Calculated properties

1. Ge4Te3Se (R3m, #160): r2SCAN+rVV10 volume per atom 26.4 A^3/atom
2. TiNb2N4 (P63/mmc, #194): r2SCAN volume per atom 10.2 A^3/atom
3. Cu2Hg2Be3SiTe8 (C2, #5): r2SCAN volume per atom 26.8 A^3/atom
4. Ti2PbN (P63/mmc, #194): OFR2 volume per atom 14.9 A^3/atom
5. LiAg3Ta4O12 (R3): r2SCAN volume per atom 11.9 A^3/atom
6. Ba2La7As3S6 (I4/mmm, #139): r2SCAN volume per atom 28.5 A^3/atom
7. Bi3Sb2I5F10 (P-1, #2): r2SCAN+D4 volume per atom 22.6 A^3/atom
8. Li4Mg5Ta2O12 (C2): r2SCAN volume per atom 9.7 A^3/atom
9. Ba39RuO40 (P4/m, #83): r2SCAN volume per atom 21.1 A^3/atom
10. NbCo4Zn4 (I4/mmm): r2SCAN volume per atom 12.9 A^3/atom
11. FeCoAs4 (P2/m, #10): r2SCAN volume per atom 15.3 A^3/atom
12. Ca5H2Si2O8 (P21/c, #14): r2SCAN volume per atom 14.1 A^3/atom
13. La6Zn2O6Te2Se3 (Imm2, #44): r2SCAN volume per atom 21.8 A^3/atom
14. Pd2Al2Ge (P-3m1, #164): r2SCAN volume per atom 16.3 A^3/atom
15. SrLaMgFeO6 (R3, #146): r2SCAN+rVV10 volume per atom 11.3 A^3/atom
16. MnFeSb (F-43m, #216): r2SCAN volume per atom 18.1 A^3/atom
17. K2SrAl4Si4 (I4/mmm, #139): r2SCAN+rVV10 volume per atom 22.6 A^3/atom
18. ThGeO4 (thorium orthogermanate) (I41/amd, #141): HSEsol volume per atom 14.0 A^3/atom [experiment: volume 14.24 Å³/atom (diffraction)]
19. Mg2Co3Ge (P63/mmc, #194): r2SCAN volume per atom 13.8 A^3/atom
20. YNi4B (P6/mmm, #191), NM calculation: r2SCAN volume per atom 12.2 A^3/atom
21. V2MoO8 (P-3m1, #164): r2SCAN+D4 volume per atom 13.7 A^3/atom [experiment: V2MoO8 (Cmm2): volume 13.18 Å³/atom (diffraction)]
22. Sm2Ni2I (P63/mmc, #194): r2SCAN volume per atom 24.2 A^3/atom
23. TiGa2Al2 (Cmcm, #63): r2SCAN volume per atom 15.8 A^3/atom
24. NaSr4SiS4 (Pban, #50): r2SCAN volume per atom 26.9 A^3/atom
25. WMo2Ni3Pd3 (Pmmn, #59): r2SCAN volume per atom 13.5 A^3/atom
26. Sm4Re3Al5 (C2221): r2SCAN volume per atom 20.0 A^3/atom
27. Sn3O4 (tritin tetraoxide) (P21/c, #14): r2SCAN volume per atom 16.8 A^3/atom
28. KCu15InGa8Al7Te32 (P1, #1): HSEsol volume per atom 27.3 A^3/atom
29. Si3O4 (C2, #5): r2SCAN volume per atom 13.5 A^3/atom
30. BaTeO3 (barium tellurite) (P21/m, #11): r2SCAN volume per atom 18.8 A^3/atom [experiment: volume 18.76 Å³/atom (diffraction)]
31. CsPt2Ge (P63/mmc, #194): r2SCAN volume per atom 27.3 A^3/atom
32. Ni2GaO2(BO3) ludwigite: HSE06 volume per atom 9.2 A^3/atom [experiment: volume 9.27 Å³/atom (diffraction)]